Calculations on Ni5Mn3 (I4/mmm) with MS-B86bl yield an average DOS within approximately ±0.2 eV of the Fermi level of 0.799 states/eV per atom, a spin polarization P close to the Fermi level of -65.98 % and a highest spin magnetic moment among all atomic sites of 3.655 μ_B.

Calculations on Ta2CoZn (P4/mmm, No. 123) with DFT-PBEsol (remark: without LO-TO splitting) yield a maximum zone-center phonon frequency (no LO-TO splitting) of 214 1/cm.

With rev-vdW-DF2, we obtain for Ga6Al2Se5S3 (P3m1, No. 156) a theoretical direct gap Eg,dir of 1.193 eV.

With PET-OMat-S (machine-learned potential), we obtain for Ta2MoGe2Si4 (C2) (at 3 GPa) a volume of 14.6 Å^3/atom.

Calculations on L21 FeCo2In with SevenNet-0 (machine-learned potential) yield a volume of 13.3 Å^3/atom. Experiment gives it a volume of 11.67 Å³/atom (diffraction).

With DFT-r2SCAN, we obtain for Sr2LaTaO6 (R-3, No. 148) a bulk modulus K of 130 GPa.

Calculations on Mg6Rh2Pt (P-3m1, No. 164) (+1% equibiaxial strain in (0001)) with DFT-PBEsol yield a volume of 16.8 Å^3/atom.

Calculations on Hf6AlGa2N3 (C2/m, No. 12) with PET-MAD-S 1.6 (machine-learned potential) yield an isotropic shear modulus μ (Hill approximation) of 96.74 GPa, a Young's modulus E in the Hill approximation of 237.8 GPa, a Poisson's ratio (Voigt–Reuss–Hill average) of 0.229, an aggregate compressional wave velocity VP of 4.919 km/s, a vt (polycrystal) of 2.915 km/s and a Debye characteristic temperature from elastic data of 385.1 K.

Calculations on Nb3TeBr7 (P3m1) with RS-DDH yield a theoretical direct gap Eg,dir of 1.551 eV.

Calculations on Rb3TaTe4 (I-43m, No. 217) with BEEF-vdW yield an E_f of -0.81 eV atom⁻¹.

Calculations on wurtzite-stannite Ag2HgSnSe4 (+2% strain applied along the [010] axis) with DFT-r2SCAN yield a unit-cell parameter a of 8.394 Å, a unit-cell parameter b of 7.649 Å, a c-axis lattice parameter of 7.065 Å, a crystallographic density Dx of 6.230 g/cc, an average nearest-neighbor distance ⟨dNN⟩ of 2.593 Å and a shortest Ag nearest-neighbour distance of 2.636 Å. As measured, Ag2HgSnSe4 (Pmn21) has a = 8.461, b = 7.34, c = 6.99 Å (diffraction, on the paper's own axes). As measured, unstrained Ag2HgSnSe4 (orthorhombic, Pmn21) has a density of 6.523 g/cm³ (calculated from X-ray cell).

With LAK, we obtain for Rh4CuAl5 (P4/mmm, No. 123) (+1.2% equibiaxial strain in (001)) (remark: doubtful) an average DOS within approximately ±0.2 eV of the Fermi level of 0.251 states/eV per atom.

With SCAN+rVV10, we obtain for TiNb2Si2 (P4/mbm, No. 127) (remark: doubtful: it includes the strain energy of another functional's geometry) an E_f of -0.80 eV atom⁻¹.

With DFT-PBEsol, we obtain for Na2InH5 (P4/mmm) (remark: without LO-TO splitting) a maximum zone-center phonon frequency (no LO-TO splitting) of 1717 1/cm.

With DFT-r2SCAN, we obtain for Co3Pt5 (P4/mmm) an E_f of -0.16 eV atom⁻¹.

With DFT (LDA), we obtain for BaSCl (C2/m, No. 12) an E_f of -2.29 eV atom⁻¹.